When ZrAu2 (I4/mmm) is calculated with B3LYP, the spin contribution to the Zr magnetic moment is 0.23 Bohr magnetons.
We ran B3LYP on SrGe2 (P-3m1) and found that its E_form is -0.53 eV atom⁻¹.
When C15 Ni₂Sc is calculated with PBE, the length of lattice vector a is 6.916 Å. As measured, it has a = 6.906 Å (diffraction).
When zircon-type ZrSiO₄ (at the r2SCAN geometry) is calculated with QSGW with the vertex, the computed direct band gap is 8.42 eV.
We ran RPA on thallous oxide (R3̄m, rhombohedral) (structure relaxed with r2SCAN+rVV10) and found that its E_form is -0.66 eV atom⁻¹. In the lab, Tl2O (R-3m) shows a formation enthalpy of -178.7 kJ/mol (298 K).
When KBOC (R3m, rhombohedral) (at the r2SCAN geometry) is calculated with DD-RSH-CAM, the computed electronic band gap is 9.35 eV.
We ran HSE06+D3 on La2MgTiO6 (P21/c) (remark: of the electrons alone, at long wavelengths) and found that its refractive index n is 2.12 and its Δn is 0.0315.
We ran r2SCAN+D3 on rock-salt KCl (Fm-3m) and found that its high-frequency dielectric constant is 2.27. Experiment gives KCl (Fm-3m) an electronic permittivity of 2.13 (NaCl type).
When AlCTi₂ MAX phase (P6₃/mmc, hexagonal) is calculated with AM05 (remark: the same as without the splitting, since it is a metal in AM05), the highest Γ-point phonon frequency including LO-TO splitting is 668 1/cm.
We ran B3LYP on 3C-SiC (F-43m) and found that its C33 is 411 GPa, its C44 is 257 GPa and its C66 is 257 GPa. As measured, it has a C44 of 256 GPa (β, single crystal, 298 K).
When α-boron suboxide is calculated with vdW-DF3-opt2, the G (polycrystalline average) is 206 GPa, the polycrystalline Young's modulus E is 477 GPa, the ν (polycrystalline) is 0.155, the C11 is 588 GPa, the C12 is 127 GPa and the C13 is 53.4 GPa. Experiment gives it a shear modulus of 203 GPa (ceramic, 298 K, with <1% boron, extrapolated to zero porosity) and a Young's modulus of 484 GPa (polycrystal, 99% dense, pulse-echo ultrasound).
When Mn₂Ti Laves phase is calculated with revPBE, the length of lattice vector a is 4.759 Å and the cell parameter along the c axis is 7.875 Å. In the lab, it shows a = 4.832, c = 7.93 Å (C14).